{"compound": "L12 TaCo3", "space_group": "Pm-3m", "system": "(111) surface, 8.3 Å film", "method": "EAM (force field)", "surface energy γ [J m-2]": 2.06}
{"compound": "InBi₂SbTe₆", "system": "freestanding sheet", "method": "PBEsol", "remark": "doubtful", "E_vac − E_VBM [eV]": 5.13}
{"compound": "Al2Ga2P2AsSb", "space_group": "Cm", "system": "(010) surface, 6.0 Å film", "method": "CHGNet 0.3.0+D3(BJ) (machine-learned potential)", "surface energy γ [J m-2]": 0.65}
{"compound": "AlGa₂In₃N₆", "space_group": "P3m1", "system": "point defect Fe(Ga) (site 2 of 2), sublattice concentration 1/6", "method": "PBE0", "computed widest gap in the density of states around EF [eV]": 1.885, "computed E_gap (HOMO-LUMO) [eV]": 1.885, "net spin magnetic moment per cell [μB]": 5, "max. atomic spin moment ms [μB]": 3.760}
{"compound": "WAl5", "space_group": "P6322", "system": "(10-10) surface, 4.2 Å film", "method": "LDA", "average distance from each atom to its closest neighbor [angstrom]": 2.605, "slab thickness between the outermost nuclei [angstrom]": 3.051, "shortest interatomic distance [angstrom]": 2.569}
{"compound": "4H-SnS2", "space_group": "P63mc", "system": "sheet, 3 layers", "method": "r2SCAN+D3(BJ)", "E_vac − E_VBM [eV]": 6.97, "measured": "SnS2 (P-3m1): ionisation energy 6.44 eV (single crystal, 300 K, slight surface contamination, possible band bending, XPS)"}
{"compound": "B20 CoSi", "space_group": "P2₁3", "method": "r²SCAN", "lattice parameter a [angstrom]": 4.383, "measured": "a = 4.45 Å (cP8)"}
{"compound": "SnGeSi22", "space_group": "P1", "method": "PBEsol", "mass density [g/cm^3]": 2.703, "average distance from each atom to its closest neighbor [angstrom]": 2.359, "lattice parameter a [angstrom]": 6.724, "lattice parameter b [angstrom]": 7.777, "c-axis length [angstrom]": 10.27, "average bond length from Ge to its 4 closest atoms [angstrom]": 2.397}
{"compound": "MgCdZn3S5", "space_group": "R3m", "system": "(11-20) surface, 7.7 Å film", "method": "LDA", "electron affinity [eV]": 3.93}
{"compound": "Ge3Si5", "space_group": "R3m", "system": "Sb substituting for Si (site 4 of 5), 1 in 20", "method": "RPBE", "computed widest gap in the density of states around EF [eV]": 0.280, "computed E_gap (HOMO-LUMO) [eV]": 0.000}
{"compound": "η-AuSn4", "space_group": "Ccce", "method": "PBE", "lattice parameter a [angstrom]": 6.610, "lattice parameter b [angstrom]": 11.98, "c-axis length [angstrom]": 6.660, "mass density [g/cm^3]": 8.464, "average distance from each atom to its closest neighbor [angstrom]": 2.913, "shortest interatomic distance [angstrom]": 2.913, "measured": "a = 6.516 Å (298 K, Bond X-ray diffractometry, on the paper's own axes); AuSn4 (η, PtSn4 type, Aea2): density 9.2 g/cm³"}
{"compound": "Al₂InScS₆", "space_group": "R3", "method": "r²SCAN", "lattice parameter a [angstrom]": 6.298, "c-axis length [angstrom]": 16.95}
{"compound": "(100) Al₄GaP₅ surface", "space_group": "I-4", "system": "13.0 Å thin film", "method": "PBEsol", "computed minimum direct band gap [eV]": 1.018}
{"compound": "ZnK₄As₂", "space_group": "R-3m", "system": "point defect Au(Zn), sublattice concentration 1/4", "method": "AM05", "net spin magnetic moment per cell [μB]": 1, "max. atomic spin moment ms [μB]": 0.141}
{"compound": "V₂O₅", "space_group": "Pnma", "system": "point defect Cl(O) (site 2 of 4), sublattice concentration 1/20", "method": "LDA+U", "net spin magnetic moment per cell [μB]": 1, "max. atomic spin moment ms [μB]": 0.652}
{"compound": "wurtzite GaN", "space_group": "P63mc", "system": "(10-10) surface, 8.3 Å film", "method": "revPBE+D3(BJ)", "computed VBM–CBM gap [eV]": 1.80, "measured": "bulk GaN (wurtzite, P63mc): band gap 3.42 eV (300 K)"}
{"compound": "VNbC", "space_group": "P3m1", "method": "r²SCAN", "mean atomic volume [Å3/atom]": 12.5}
{"compound": "Hf₂ZrBa₃O₉", "space_group": "P4/mmm", "system": "vanadium atom occupying a hafnium lattice site, sublattice concentration 1/4", "method": "LDA", "remark": "doubtful", "net spin magnetic moment per cell [μB]": 1.001}
{"compound": "Cd₂SSe", "space_group": "P3m1", "system": "point defect Va(Cd)⁰ (next to 3 S and 1 Se), relative to the pure elements, supercell of 36 atoms", "method": "PBEsol", "formation enthalpy [eV]": 3.61}
{"compound": "(11-20) FeNi surface", "space_group": "R-3m", "system": "4.9 Å thin film", "method": "PBEsol", "WF [eV]": 4.38}
{"compound": "(11-20) AlGaSr surface", "space_group": "P-6m2", "system": "6.6 Å thin film", "method": "LDA", "remark": "doubtful: it includes the strain energy of another functional's geometry", "surface energy γ [J m-2]": 1.16}
{"compound": "(110) AlSc₂N₃ surface", "space_group": "I4/mmm", "system": "8.8 Å thin film", "method": "LDA", "E_vac − E_VBM [eV]": 3.98}
{"compound": "Al₃PAsSb", "space_group": "P3m1", "system": "point defect Si(Al) (next to 3 As and 1 Sb), 3.7% Si doping", "method": "r²SCAN", "lattice parameter a [angstrom]": 4.074, "c-axis length [angstrom]": 10.02, "mean dopant–neighbour distance over the 4 closest atoms [angstrom]": 2.485, "per-atom volume change ΔV/V0 [%]": -0.412}
{"compound": "(001) Mo₂W surface", "space_group": "Fmmm", "system": "20.0 Å thin film", "method": "PBE", "WF [eV]": 4.54}
{"compound": "Hf2TiC3", "space_group": "P-3m1", "system": "(10-10) surface, 8.4 Å film", "method": "PBE", "surface energy γ [J m-2]": 3.82}
{"compound": "Si₂GeO₆", "space_group": "C222", "method": "PBEsol", "average bond length from Ge to its 4 closest atoms [angstrom]": 1.749}
{"compound": "NaH₄N₃C₃O₄", "space_group": "P-1", "method": "PBE+D3(BJ)", "lattice parameter a [angstrom]": 3.587, "lattice parameter b [angstrom]": 9.125, "c-axis length [angstrom]": 9.168, "mass density [g/cm^3]": 1.897, "average distance from each atom to its closest neighbor [angstrom]": 1.224, "average bond length from Na to its 11 closest atoms [angstrom]": 2.630, "measured": "a = 3.597, b = 9.126, c = 9.234 Å (on the paper's own axes)"}
{"compound": "(010) IrTiSi₂ surface", "space_group": "P2₁/m", "system": "8.0 Å thin film", "method": "PBEsol", "average DOS within approximately ±0.2 eV of the Fermi level [states/eV per atom]": 0.620}
{"compound": "γ-InSe", "space_group": "R3m", "system": "freestanding sheet, 3 layers thick", "method": "optB88-vdW", "computed VBM–CBM gap [eV]": 0.79, "measured": "InSe (gamma, layered, R3m): optical gap 1.9 eV (few layers, 2 layers, photoluminescence)"}
{"compound": "Zn₂SSe", "space_group": "R3m", "system": "point defect Bi(Se), 14.3% Bi doping", "method": "PBEsol", "remark": "doubtful: the moment doesn't fit the electron count, so bands are partly filled on this k-mesh", "net spin magnetic moment per cell [μB]": 0.777, "max. atomic spin moment ms [μB]": 0.188}
{"compound": "(11-20) CdPb₃S₄ surface", "space_group": "R-3m", "system": "10.2 Å thin film", "method": "PBE", "surface energy γ [J m-2]": 0.35}
{"compound": "(100) NiCoCaAs₂ surface", "space_group": "I-4m2", "system": "8.0 Å thin film", "method": "PBEsol", "average DOS within approximately ±0.2 eV of the Fermi level [states/eV per atom]": 0.659, "DOS spin polarization near EF [%]": -3.01}